compound & space group & system & experiment & functional & remark & result \\
\hline
marcasite-type ruthenium diphosphide & Pnnm & (100) facet, t_film = 7.7 Å & - & PBEsol & - & work function 5.0 eV \\
SnSiO₄ & C222₁ & neutral Si monovacancy (VSi), 24-atom cell, chemical potentials of the pure elements & - & SCAN & doubtful: it includes the strain energy of another functional's geometry & formation energy 15.0 eV \\
CsHF₂ (cesium hydrogen fluoride) & - & (100) slab, around 9 Å in thickness, indices relative to the ordered structure's axes & - & HSE06 & - & calculated band gap 8.1 eV \\
Ga₂AlB₂P₅ & R3m & - & - & PBE & - & lattice constant a 3.623 Å; lattice constant c 45.08 Å; density 3.334 g/cm³; mean distance to the nearest neighbour 2.148 Å; shortest distance between two atoms 1.961 Å \\
Ga₂TeS & P6̄m2 & - & - & PET-OMat-S+D3(BJ) (machine-learned potential) & - & volume 26 Å³ per atom \\
MnSiSb2 & P3m1 & - & - & PBEsol & - & lattice constant a 4.027 Å; lattice constant c 7.533 Å; density 5.125 g/cm³; mean distance to the nearest neighbour 2.593 Å; shortest distance between two atoms 2.587 Å \\
ZrTiO₄ (zirconium titanate) & Pmn2₁ & (100) facet, t_film = 5.8 Å & - & PBE & - & electron affinity 3.4 eV \\
CsKSiF₆ & F4̄3m & (110) facet, t_film = 9.1 Å & - & PET-MAD-S 1.6 (machine-learned potential) & - & surface energy 0.2 J/m² \\
Na₂CuW₂O₈ & P1̄ & - & - & PBE & - & formation energy -1.9 eV per atom \\
rhombohedral diindium trioxide & - & (0001) facet, t_film = 4.9 Å & bulk In2O3 (corundum (α), R-3c): optical gap 3.7 eV & PBE & - & calculated band gap 1.2 eV \\
zinc-blende magnesium monoxide & - & (110) facet, t_film = 6.4 Å & bulk MgO (rock salt, Fm-3m): band gap 7.7 eV & r2SCAN+rVV10 & - & calculated band gap 3.5 eV \\
Sr₂SbVO₆ & Amm2 & - & - & HSEsol & - & calculated band gap 0.0 eV \\
high-pressure rhombohedral KO₃Cl & - & - & KO3Cl (P21/m): volume 17.05 Å³/atom (diffraction) & r2SCAN & - & volume 16 Å³ per atom \\
NaTlIn2C2 & P-6m2 & Cd substituting for Tl, 1 in 4 & - & PBEsol & - & lattice constant a 3.693 Å; lattice constant c 10.01 Å; mean distance from the doped site to its 18 nearest neighbours 3.568 Å; change in volume per atom -0.241 % \\
Ge₄S₂TeSe & Pm & - & - & optB86b-vdW & - & calculated band gap 0.6 eV \\
Ga₃AlN₃P & P3m1 & substitutional Hg on the Ga site (HgGa) (site 3 of 3), substitution level 1/12 & - & PBEsol+D3 & - & density of states within about 0.4 eV of the Fermi level 0.068 states/eV per atom \\
1T-stannic selenide & - & 2D form, 1 monolayer & - & PBE+D3 & - & ionization energy 6.0 eV \\
AlBAsSb & R3m & neutral As monovacancy (VAs), 28 atoms/cell & - & PBE & - & density of states within about 0.4 eV of the Fermi level 0.179 states/eV per atom \\
Cd₃SeTe₂ & P3m1 & neutral Cd monovacancy (VCd) (next to 3 Se and 1 Te), 24-atom cell, chemical potentials of the pure elements & - & revPBE & doubtful: it includes the strain energy of another functional's geometry & formation energy 2.7 eV \\
Ga₈Se₅S₃ & P3m1 & substitutional Fe on the Ga site (FeGa) (site 7 of 8), substitution level 1/24 & - & PBE+D3(BJ) & - & lattice constant a 3.722 Å; lattice constant c 31.18 Å; mean distance from the doped site to its 4 nearest neighbours 2.397 Å; change in volume per atom -0.671 % \\
tetragonal perovskite lead(II) titanate & - & neutral Li at an interstitial site (Liᵢ), 30 atoms/cell & - & PBEsol & doubtful & net spin moment of the cell 0.333 μB; largest spin moment on one atom 0.057 μB \\
SnGe₃ & R3m & (112̄0) facet, 6.4-Å-thick slab passivated with hydrogen & - & r2SCAN+rVV10 & - & electron affinity 3.7 eV \\
CdZnPbO₄ & Pmma & - & - & PBE & doubtful & shear modulus (Hill average) 39.32 GPa; Young's modulus (Hill average) 105.9 GPa; Poisson's ratio (Hill average) 0.347; longitudinal speed of sound in a polycrystal 4.716 km/s; transverse speed of sound in a polycrystal 2.284 km/s; elastic Debye temperature 316.1 K \\
Li₂CaNb₂O₇ & Cmcm & - & - & PBEsol & doubtful & hole mass (harmonic mean over directions) 2.217 m_e \\